Calculated properties

| crystal | space group | case | method | calculated minimum direct band gap [eV] | experiment |
|---|---|---|---|---|---|
| MgInAlO4 | R3m, No. 160 | - | HSE06 | 4.257 | - |
| SrAl2TiO6 | P4/mmm | on the lattice of SrAl2PbO6 | r²SCAN | 0.866 | - |
| Ga2SeS | P-3m1, No. 164 | - | HSE06@PBE | 2.011 | - |
| SnSeS | - | two-dimensional (2D) nanosheet | GGA-PBEsol | 0.971 | - |
| GaP | R-3m, No. 166 | +1.5% (0001) biaxial strain | WC | 0.954 | unstrained GaP (zincblende, F-43m): smallest direct gap 2.78 eV (300 K) |
| Pb3ZrTi2O9 | Cmmm, No. 65 | under 8 GPa pressure | GGA-PBEsol | 2.038 | - |
| CdPbS2 | Pmmn | - | HSE06@PBE | 2.075 | - |
| Li2TaNbO6 | R-3, No. 148 | - | LDA | 2.850 | - |
| YInGa2O6 | R3, No. 146 | - | r²SCAN | 3.041 | - |
| InGaSe2 | - | sheet, +1.6% uniaxial strain along a shortest lattice vector | LDA | 1.713 | - |
| tetragonal PbTiO3 | P4mm, No. 99 | - | HSEsol | 3.868 | - |
| quartz (SiO2) | P3221, No. 154 | -1% (0001) biaxial strain | GGA-PBE | 6.005 | unstrained SiO2 (P42/mnm): optical gap 8.75 eV (single crystal, 290 K, optical absorption threshold) |
| Sn2LaTaO6 | C2/m, No. 12 | - | GGA-PBE | 1.986 | - |
| LaSO | Cmce, No. 64 | uniaxial strain ε = -1.5% along [100] | GGA-PBEsol | 1.931 | - |
| CdSnO3 | C2/m | - | PBE0@PBE | 2.543 | CdSnO3 (Pnma): band gap 3.0 eV (powder) |
| ScIn2AlO6 | R3 | at 15 GPa | HSE06 | 5.179 | - |
| InGaAl2P4 | R3m, No. 160 | +1.5% (10-10) biaxial strain | GW (G₀W₀@PBE) | 1.978 | - |
| ZnTe | P63mc, No. 186 | - | HSE06@PBE | 1.916 | ZnTe (F-43m): band gap 2.39 eV (2 K) |
| GeSb2Te4 | - | sheet, -1% biaxial strain in its plane | HSE06 | 0.770 | - |
| Al2TeSe | - | two-dimensional (2D) nanosheet, +2% in-plane biaxial strain | PBE0@PBE | 3.090 | - |
| MgI2 | - | two-dimensional (2D) nanosheet | HSE06@PBE | 5.023 | - |
| ScInN2 | P4/mmm, No. 123 | uniaxial strain ε = +3% along [001] | GW (G₀W₀@PBE) | 1.357 | - |
| C | Fd-3m, No. 227 | - | vdW-DF-cx | 5.586 | smallest direct gap 7.12 eV (diamond, natural diamond, onset of direct absorption, optical absorption) |
| LiAg7O4 | C2/m | +3% biaxial strain in the (100) plane | PBE0@PBE | 1.858 | - |
| alpha-cristobalite-like CO2 | P41212 | - | HSEsol | 9.090 | - |
| InGa2Al2Sb5 | Imm2, No. 44 | - | PBE+D3(BJ) | 0.315 | - |
| Li2Zn2PAs | R3m, No. 160 | +3.6% (0001) biaxial strain | HSE06@PBE | 1.273 | - |
| BiCl3 | Pm-3m, No. 221 | -1% (001) biaxial strain | PBE+D3 | 0.960 | - |
| HfGeO4 | Cmmm | on the lattice of TiGeO4 | HSE06 | 3.646 | - |
| TiGeSiO6 | P2, No. 3 | - | optB88-vdW | 4.267 | - |
| AlN | - | two-dimensional (2D) nanosheet | PBE+D3 | 3.617 | - |
| tetragonal ZrO2 | - | uniaxial strain ε = -1.5% along [110] | HSE06@PBE | 6.146 | ZrO2 (tetragonal, P42/nmc): smallest direct gap 5.87 eV (film, nanostructure, 5 nm layers in Al2O3 nanolaminate, Al2O3 absorption subtracted, optical transmission and reflection) |